DFT results

* H2NiC2N4 in Pnnm: PBEsol+SOC maximum local spin moment 1.466 μB, magnitude of the largest atomic orbital magnetic moment 0.108 μB
* Ag5In in R3m, Hg(In) defect, 1 of 4 replaced: r²SCAN+rVV10+SOC (remark: doubtful: it includes the strain energy of another functional's geometry) substitution energy E_sub -0.12 eV
* NbIr2Co in P4/mmm, Fe(Co) defect, 1 of 8 replaced: DFT (r2SCAN) (remark: doubtful: the cells may be in different spin or electronic states, so their differences needn't come from the stated change) substitution energy E_sub 0.52 eV
* ScNb2B6 in P-31m: DFT (PBEsol) near-Fermi-level density of states (DOS, window half-width ≈ 0.4 eV) 0.219 states/eV per atom
* MgCu2-type YbFe2: hybrid DFT (HSE06) near-Fermi-level density of states (DOS, window half-width ≈ 0.4 eV) 0.737 states/eV per atom, spin polarisation in the vicinity of the Fermi level -68.57 %, maximum local spin moment 2.964 μB
* (101) Y2ScAu2 surface in P4/mbm, 11.8 Å thick film: HSE12 electron work function 3.20 eV
* Ca2Mg3Zn in R-3m, neutral V(Mg) defect, 24-atom simulation cell, with respect to the elemental phases: DFT (PBEsol) (remark: doubtful) energy of formation 0.96 eV
* (100) BiInSe3 surface in Pnma, 9.8 Å thick film: HSE03+SOC conduction band minimum below the vacuum level 5.04 eV
* Zr3Ir4 in R-3, Au(Ir) defect (14-fold site), 1 of 16 replaced: DFT (r2SCAN) substitution energy E_sub 0.04 eV
* (110) ScHfZn2 surface in P4/mmm, 9.2 Å thick film: optB88-vdW near-Fermi-level density of states (DOS, window half-width ≈ 0.2 eV) 0.961 states/eV per atom
* Ti2MoBi in P4/mmm, neutral V(Bi) defect, 32-atom simulation cell, with respect to the elemental phases: hybrid DFT (HSE06) (remark: doubtful: it includes the strain energy of another functional's geometry) energy of formation 1.43 eV
* NbNi in P4/nmm: hybrid DFT (HSE06) theoretical band-gap energy 0.00 eV
* Ti2MnFePt2Ga2 in P-4m2, Cu substituting for Mn, 1 in 4: DFT (PBEsol) lattice constant a 4.253 Å, c-axis lattice parameter 6.009 Å, mean distance between the dopant and its 8 nearest neighbours 2.625 Å, relative change in mean atomic volume 0.708 %
* Ge2Si2C in Imm2: GFN1-xTB (tight binding) near-Fermi-level density of states (DOS, window half-width ≈ 0.4 eV) 0.131 states/eV per atom
* (100) NaAlSe2 surface in I4/mcm, 11.3 Å thick film: HISS conduction band minimum below the vacuum level 3.32 eV
* Rb2Cu2HfTe4 in C2/m: DFT (r2SCAN) volume 29.9 A^3/atom
* TaSnSe4 in C2/m: rVV10 volume 25.8 A^3/atom
* Sn2Ge7Si3 in Cm: WC theoretical E_LUMO − E_HOMO 0.000 eV
* FrRbK2Br4 in P2/m: hybrid DFT (HSE06) theoretical band-gap energy 5.22 eV
* (010) ZrTiGe2O8 surface in Cmm2, 9.8 Å thick film: hybrid DFT (HSE06) mean NN distance 1.858 Å, z_max − z_min of the slab's atomic positions 8.877 Å, minimum atomic pair distance r_min 1.777 Å
* Cd3SnSe4 in I-42m, (100) surface, 6.2 Å film: HISS ionisation energy 6.67 eV
* I in C2, Te substituting for I (site 3 of 4), 1 in 24: rVV10 theoretical max. energy gap near E_F 0.362 eV, theoretical E_LUMO − E_HOMO 0.068 eV; vs measured: undoped I (Cmce): band gap 1.25 eV (bulk crystalline iodine)
* Ca2ZnO3 in Cmc21: DFT (r2SCAN) (remark: doubtful) hole effective mass m_h* harmonically averaged over directions 2.136 m_e
* HfZrTi2O8 in P2: DFT (r2SCAN) avg. distance from Zr to its 8 NNs 2.217 Å, avg. distance from Hf to its 8 NNs 2.200 Å
* (010) Ba3LaO4 surface in C2/m, 7.5 Å thick film: hybrid DFT (HSE06) (remark: doubtful: it includes the strain energy of another functional's geometry) surface formation energy 0.60 J m⁻²
* ScMnPt2 in P4/mmm, Mo(Mn) defect, 1 of 8 replaced: DFT (PBEsol) near-Fermi-level density of states (DOS, window half-width ≈ 0.4 eV) 0.643 states/eV per atom, spin polarisation in the vicinity of the Fermi level -32.02 %, maximum local spin moment 3.698 μB
* CdS in Pmmn: Stillinger-Weber (force field) volume 29.3 A^3/atom; vs measured: CdS (F-43m): volume 24.81 Å³/atom (diffraction)
* FePd9Ag2 in P4/mmm, neutral H(i) defect, 24-atom simulation cell, with respect to the elemental phases: PET-OMat-S (machine-learned potential) energy of formation -0.23 eV
* Sb2SnTe3Se2 in P1: r²SCAN+D3(BJ) electron effective mass m* 0.63 m_e
* MgZrAl in P-62m: PET-OMat-S (machine-learned potential) formation energy from the elements -0.22 eV atom⁻¹
* Mo2S3Te in Pmm2, neutral H(i) defect, supercell size: 24 atoms: r²SCAN+rVV10 (remark: doubtful) theoretical max. energy gap near E_F 0.320 eV
* ZrPd2Al5 in I4/mmm: MACE-MPA-0 (machine-learned potential) (remark: without LO-TO splitting) highest-frequency Γ mode without LO–TO splitting 342 cm^-1